Computed values

compound, space group, system, functional, remark, result, measured
ZrGeSi2O8, "P2/m, No. 10", (100) plane strained biaxially by +1%, PBE, -, cell length a 4.421 Å; b 2.919 Å; cell length c 9.091 Å; D_calc 4.928 g/cm³; mean NN distance 1.853 Å; minimum distance from Si to its nearest neighbors 1.801 Å, -
Ge3Si3N8, "Pm, No. 6", -, PBEsol, -, V/N 11.4 A^3/atom, -
Sr3CdFe2O6, "C2/m, No. 12", -, PW91, -, net magnetic moment μ 0.57 μB/atom, -
Ta5W2C7, "R-3m, No. 166", under an applied pressure of 5 GPa, PBE, -, electronic density of states near the Fermi level (within about 0.4 eV) 0.361 states/eV per atom, -
cubic K2SnCl6, "Fm-3m, No. 225", -, PBE+D3, -, theoretical smallest valence-to-conduction band gap at the same k-point 2.367 eV, -
Mn3ZnN, "Pm-3m, No. 221", -, revPBE, not the ground state, net magnetic moment μ 0.92 μB/atom, -
stannite Cu2ZnGeTe4, -, (001) plane strained biaxially by +1.6%, LDA, -, cell length a 6.008 Å; cell length c 11.49 Å; D_calc 6.211 g/cm³; mean NN distance 2.535 Å; minimum distance from Cu to its nearest neighbors 2.505 Å; longest Cu bond length in the first coordination shell 2.505 Å, "unstrained Cu2ZnGeTe4 (stannite, I-42m): density = 6.067 g/cm³ (300 K, X-ray); unstrained Cu2ZnGeTe4 (I-42m): a = 5.999, c = 11.918 Å (powder X-ray diffraction)"
Al3P2As, "I-4m2, No. 119", -, GFN1-xTB (tight binding), -, G_Hill 34.80 GPa; Hill-averaged Young's modulus 89.41 GPa; C11 123.9 GPa; C12 29.94 GPa; C13 53.91 GPa; C33 98.98 GPa, -
TaWSe4, "P-6m2, No. 187", under uniaxial strain of +1% in the [11-20] direction, PBE+D3(BJ), -, cell length c 12.68 Å; D_calc 9.090 g/cm³; mean NN distance 2.562 Å; minimum distance from Se to its nearest neighbors 2.546 Å; longest Se bond length in the first coordination shell 2.586 Å; average transverse strain -0.185 %, "unstrained W0.50Ta0.50Se2 (alloy, CdCl2 type, R-3m): density = 8.999 g/cm³ (powder, X-ray density)"
rock-salt TiC, Fm-3m, -, r2SCAN, -, V/N 10.1 A^3/atom, volume = 10.13 Å³/atom (diffraction)
Hf4C3N, Pm-3m, -, PET-MAD-S 1.6 (machine-learned potential), -, enthalpy of formation -1.38 eV atom⁻¹, -
PbSiAs2, "P3m1, No. 156", -, r2SCAN, -, electronic density of states near the Fermi level (within about 0.2 eV) 0.266 states/eV per atom; mean Fermi velocity ⟨v_F⟩ 7.044 10⁵ m/s, -
BaMnSb2, "I4/mmm, No. 139", -, PBE, -, enthalpy of formation -0.60 eV atom⁻¹, -
ZrTaNb2N4, P3m1, -, PET-MAD-S 1.6 (machine-learned potential), -, bulk modulus K 246 GPa, -
LiBaLaTeO6, F-43m, -, PBE, doubtful, direction-averaged hole mass m_h (harmonic mean) 1.280 mₑ, -
ZrVS4, "P-6m2, No. 187", (0001) plane strained biaxially by +1%, PBE+D3(BJ), -, cell length a 3.390 Å; cell length c 11.64 Å; D_calc 3.874 g/cm³; mean NN distance 2.476 Å; minimum distance from Zr to its nearest neighbors 2.535 Å; longest Zr bond length in the first coordination shell 2.535 Å, -